Simulation summary

According to DFT (LDA), Ga2In3N4As (R3m, rhombohedral) has a density of states within about 0.2 eV of the Fermi level of 0.044 states/eV per atom.

At the DFT-PBEsol level, Al2O3 (P63/mmc, hexagonal) shows a lowest optical phonon at the zone centre (negative if imaginary) of 154.0 cm⁻¹, a mean lattice thermal conductivity at 300 K of 15.87 W/(m K), a lattice thermal conductivity across the c axis at 300 K of 15.45 W/(m K), a lattice thermal conductivity along the c axis at 300 K of 16.73 W/(m K) and a mean lattice thermal conductivity at 300 K with a single isotope of each element of 15.89 W/(m K). In experiments on Al2O3 (R-3c), the thermal conductivity is 30 W/(m K) (300 K). In experiments on Al2O3 (corundum, R-3c), the thermal conductivity is 0.3 W/(cm K) (in the basal plane, 298 K). In experiments on Al2O3 (sapphire, R-3c), the thermal conductivity is 40 W/(m K) (single crystal, along c, 298 K).

According to DFT-r2SCAN, Hg4CdS3Te2 (Cm, monoclinic) has a highest zone-centre vibration of the computed cell of 271.7 cm⁻¹.

According to DFT-PBEsol, InBiF4 (C2/c, monoclinic) (in the unit cell of LuInF4) has a calculated smallest direct gap of 1.975 eV.

At the DFT (LDA) level, PoTeSe4 (P2/m, monoclinic) shows a volume of 26.9 Å³ per atom.

According to PET-MAD-S 1.6 (machine-learned potential), Cd2STe (P-4m2) has a volume of 30.0 Å³ per atom.

According to PET-OMAD-S (machine-learned potential), Cu2MoWTa4 (Amm2, orthorhombic) has an energy of formation of 0.01 eV per atom.

According to MACE-MPA-0 (machine-learned potential), NbCrN (P4/nmm) (-1% uniaxial strain along [001]) (remark: without LO-TO splitting) has a top optical phonon of 521 cm⁻¹.

At the MACE-MPA-0 (machine-learned potential) level, Pb2Sr2Ge2Sb3As (Cm, monoclinic) shows a shear modulus (Hill average) of 13.92 GPa, a Young's modulus (Hill average) of 36.19 GPa, a highest zone-centre vibration of the computed cell of 144.0 cm⁻¹, an energy of mixing from Sr2Ge4Sb3As and Sr2Pb4Sb3As in the Cm structure of 18.69 meV/atom, a Poisson's ratio (Hill average) of 0.300 and a longitudinal speed of sound in a polycrystal of 2.805 km/s.

According to DFT-PBEsol, MgBaS2 (Pmmn, orthorhombic) has a mean electron mass of 0.49 electron masses.

According to DFT-PBEsol, AgSbF6 (R-3, rhombohedral) has a mean electronic relative permittivity of 2.471 and a long-wavelength refractive index (mean over directions) of 1.572.

At the DFT-r2SCAN level, Mg2LaNbO6 (R3) (remark: without LO-TO splitting) shows a top optical phonon of 708 cm⁻¹.

According to r²SCAN+D3(BJ), LiSe8 (C2/m, monoclinic) has a density of states within about 0.2 eV of the Fermi level of 0.275 states/eV per atom.

According to PBEsol+U, Zn3CdS3Te (P3m1, trigonal) (-0.75% uniaxial strain parallel to [1-100]) has a calculated smallest direct gap of 0.220 eV.

According to DFT-r2SCAN, HgCu2SiSeTe3 (Cm, monoclinic) has a lattice constant a of 8.557 Å, a lattice constant b of 8.584 Å, a lattice constant c of 7.162 Å, a density of 6.380 g/cm³, a mean distance to the nearest neighbour of 2.493 Å and a β of the conventional cell of 126.0 °.

According to DFT-r2SCAN, NiCo3RhNb (R3m, rhombohedral) has a net moment of 0.93 μB per atom.